Computed values

compound & symmetry & functional & average volume per atom [A^3/atom] & observed \\
\hline
DyAl$_{3}$C$_{3}$ & P6$_{3}$/mmc, No. 194 & r2SCAN & 12.5 & - \\
Zr$_{6}$MnTe$_{2}$ & P$\bar{6}$2m, No. 189 & r2SCAN & 21.6 & - \\
Sr8VMn15Sb16 & Cm & r²SCAN+rVV10 & 27.7 & - \\
Tb3AlC & Pm-3m & r²SCAN+rVV10 & 23.4 & - \\
CoP & Pnma & r²SCAN+rVV10 & 11.2 & volume 11.66 Å³/atom (diffraction) \\
Al$_{28}$BC$_{21}$ & R3, No. 146 & r2SCAN & 11.2 & - \\
Ca$_{4}$Mn$_{2}$O$_{7}$ & Cmce, No. 64 & r2SCAN & 12.3 & - \\
Ca$_{7}$Cu$_{16}$MgS$_{16}$ & P$\bar{3}$m1, No. 164 & r²SCANh & 17.0 & - \\
SrCdBi$_{2}$ & P4/nmm, No. 129 & r²SCAN+rVV10 & 31.0 & - \\
melilite-type Ba$_{2}$MnSi$_{2}$O$_{7}$ & - & HSE06 & 15.7 & - \\
Ba(SCN)$_{2}$ & C2/c, No. 15 & r²SCAN+rVV10 & 20.8 & volume 21.29 Å³/atom (diffraction) \\
Lu$_{2}$Hf$_{2}$O$_{7}$ pyrochlore & - & r²SCAN+rVV10 & 12.5 & - \\